MACE-MPA-0 (machine-learned potential) run on SnIn (space group P63/mmc, hexagonal), under biaxial strain of -0.5% in the (11-20) plane (remark: without LO-TO splitting) finished: top zone-centre optical mode = 117 1/cm
rigid-ion Morse (force field) run on BST 50/50 (space group R3m, rhombohedral), under biaxial strain of -2% in the (0001) plane (remark: doubtful) finished: strain energy = 12.39 meV per atom, average in-plane stress (tensile positive) = -8.266 GPa
GGA-PBE run on NaAu3Se2 (space group P-3m1) finished: direction-averaged hole mass mh (harmonic mean) = 0.396 mₑ, elastic stiffness c11 = 20.84 GPa, elastic stiffness c12 = 20.80 GPa, elastic stiffness c13 = 10.83 GPa, elastic stiffness c33 = 17.32 GPa
GFN1-xTB (tight binding) run on B2NP (space group R3m, rhombohedral), under biaxial strain of -0.8% in the (0001) plane finished: average volume per atom = 8.9 Å3/atom
SevenNet-0 (machine-learned potential) run on Gd3InC (space group Pm-3m) finished: average volume per atom = 24.7 Å3/atom
PET-MAD-S 1.6 (machine-learned potential) run on face-centered cubic gold finished: average volume per atom = 17.8 Å3/atom [lab value: volume = 16.88 Å³/atom (293 K, diffraction)]
PET-OMAD-S (machine-learned potential) run on In3BP4 (space group R3m) (remark: without LO-TO splitting) finished: top zone-centre optical mode = 697 1/cm
GGA-PBEsol run on Pt4SiHf3 (space group Pm, monoclinic) finished: density of states within about 0.2 eV of the Fermi energy = 0.497 states/eV per atom
EAM (force field) run on Ni3Pt2Fe3 (space group P4mm, tetragonal) finished: Voigt–Reuss–Hill shear modulus = 48.92 GPa, Hill-averaged Young's modulus = 134.8 GPa, elastic stiffness c11 = 217.8 GPa, elastic stiffness c12 = 163.8 GPa, elastic stiffness c13 = 174.4 GPa, elastic stiffness c33 = 195.0 GPa
PBE+D3(BJ) run on MoW3S2Se6 (space group P3m1, trigonal), under uniaxial strain of -2.4% in the [11-20] direction finished: mean strain normal to the load axis = 0.397 %
PBE+U run on Mn2K2O3F2 (space group C2/m, monoclinic) finished: a-axis lattice constant = 12.00 Å, unit-cell parameter b = 8.554 Å, cell length c = 6.502 Å, β (conventional cell) = 91.40 °
GGA-PBEsol run on Al2Sc2InGa2N7 (space group Imm2) finished: conduction-band effective mass = 0.52 mₑ
PET-OMAD-S (machine-learned potential) run on AlGa2LuO6 (space group Cm, monoclinic), under biaxial strain of +1.5% in the (001) plane finished: strain energy = 4.717 meV per atom, average in-plane stress (tensile positive) = 3.984 GPa
GGA-PBE run on TaSe2, sheet, +1% uniaxial strain in its plane, at right angles to a shortest lattice vector finished: density of states within about 0.2 eV of the Fermi energy = 0.803 states/eV per atom, strain energy = 0.929 meV per atom, 2D uniaxial stress σ (positive in tension) = 0.879 N/m
GGA-PBE run on tantalum(V) oxide (space group Pmmn, orthorhombic) finished: a-axis lattice constant = 3.871 Å, unit-cell parameter b = 13.13 Å, cell length c = 3.897 Å, mass per unit volume = 7.412 g/cm3, average nearest-neighbor distance ⟨dNN⟩ = 1.931 Å, d_min(O–first shell) = 1.898 Å [lab value: Ta2O5 (phase not stated): density = 7.93 g/cm³ (298 K)]
GW (G0W0@PBEsol) run on rock-salt barium sulphide (space group Fm-3m, cubic) finished: theoretical minimum vertical band gap = 3.688 eV [lab value: smallest direct gap = 3.94 eV (NaCl type, single crystal, 2 K, direct gap at X point)]